Formula  Symmetry  Case  Theory  Result  experimental value
AgSO4  I-4, tetragonal  -  r2SCAN+rVV10  volume 13 Å³/atom  -
TaNiOs2  Pnma, orthorhombic  -  DFT (r2SCAN)  energy of formation -0.2 eV/atom  -
Cr3F8  P-1, triclinic  -  r2SCAN+U  net moment 0.4 μB/atom  -
Rb2InH2(BH4)  P21/m, monoclinic  -  DD-RSH-CAM with spin-orbit coupling  computed excess of the least direct gap over the band gap by DD-RSH-CAM 0.00 eV  -
FeTiS2  P-3m1, trigonal  -  r2SCAN+rVV10  net moment 0.6 μB/atom  -
MnV2O6  C2/m, monoclinic  -  DFT (PBE)  energy of formation -2.2 eV/atom  formation enthalpy = -477.9 kcal/mol (powder, 298.15 K, from the elements, solution calorimetry)
WNiSi  Cmcm, orthorhombic  no spin  DFT (r2SCAN)  volume 12 Å³/atom  -
Pd3CuZn2  P4/mmm, tetragonal  -  DFT (r2SCAN)  density 10.42 g/cm³; energy above competing phases 9 meV/atom; cohesive energy 3.66 eV/atom; states at Fermi level 0.28 per eV per atom  -
HgPt3S4  P2/m  -  DFT (r2SCAN)  shear modulus 19 GPa; Young's modulus 54 GPa  -
Fe3O2Br5  C2, monoclinic  -  r2SCAN+U+rVV10  largest atomic moment 3.50 μB; magnetisation 0.00 T; lead of parallel spins over the best other order -275 meV per magnetic atom  -
Mn2(CN2)N  R-3m, rhombohedral  -  DFT (r2SCAN)  shear modulus 45 GPa; Young's modulus 121 GPa  -
Sr2VO(AsO4)2  Cc, monoclinic  -  r2SCAN+U  volume 13 Å³/atom  -
beta-Cu2P2O7  -  compare: mixture  LDA against the same mixture  energy in LDA above the mixture of its competing phases -18 meV per atom  -
Ca2Si  Fm-3m, cubic  -  r2SCAN+rVV10  energy of formation -0.5 eV/atom  Ca2Si (Pnma): formation enthalpy = -168 kJ/mol (powder, 298 K, Knudsen effusion mass spectrometry and microbalance)
AgInSiS4  I-4  -  r2SCAN+rVV10  energy of formation -0.6 eV/atom  -
W3ReB2  Fmm2  -  DFT (r2SCAN)  volume 12 Å³/atom  -
SiCCl3F3  C2/m, monoclinic  -  r2SCAN+rVV10  computed band gap 6.8 eV  -
Ag4Cl5F3  Pm, monoclinic  -  DFT (PBEsol)  volume 20 Å³/atom  -
Li2HgCdO2BrCl  Pmma  -  DFT (PBE)  energy of formation -1.2 eV/atom  -
LiI  Cmcm  -  r2SCAN+rVV10  net moment 0.0 μB/atom  -
Zr2ZnGa6  Pmmm, orthorhombic  no spin  DFT (PBE)  energy of formation -0.4 eV/atom  -
SrMnGe  P4/nmm, tetragonal  no spin  DFT (r2SCAN)  energy of formation 0.0 eV/atom  -
ordered Mg0.5Hg0.5O  R-3m, rhombohedral  -  hybrid DFT (HSE06)  energy of formation -1.5 eV/atom  -
S2O7I3Cl3  P1, triclinic  -  r2SCAN+D4  energy of formation -0.7 eV/atom  -
Cs2PdCl4  P4/mmm  -  hybrid DFT (HSE06)  computed least direct gap 3.38 eV  -
EuMg(CO3)2  Pmc21, orthorhombic  -  DFT (r2SCAN)  density 4.43 g/cm³; energy above competing phases 86 meV/atom; cohesive energy 5.83 eV/atom  -
Y2Ni7  R-3m  -  DFT (r2SCAN)  largest atomic moment 0.48 μB; magnetisation 0.16 T; size of the spin polarisation at Fermi level 42 %  ordered moment = 0.06 μB (polycrystal, for Ni, 4 K, SQUID magnetisation at 50 kOe), saturation moment per atom = 0.06244 μB (3-layer polytype, polycrystal, 5 K, magnetisation to 9 T)
RbFe4S5  C2/m, monoclinic  -  DFT (r2SCAN)  density 3.06 g/cm³; energy above competing phases 7 meV/atom; cohesive energy 4.19 eV/atom  -
CsAcCdTe3  Cmcm, orthorhombic  species: O2, start: crystal  DFT (PBE)  energy given off on taking up O2 6.50 eV per molecule; mass that the first step takes up as O2 1.5 %  -
Gd3AgO5  R3m, rhombohedral  -  r2SCAN+rVV10  net moment 0.0 μB/atom  -
RbReN2S  Pbcm, orthorhombic  -  DFT (r2SCAN)  density 4.29 g/cm³; cohesive energy 4.63 eV/atom  -
Rb3Cu4O8  P-1  -  DFT (r2SCAN)  computed band gap 0.0 eV  -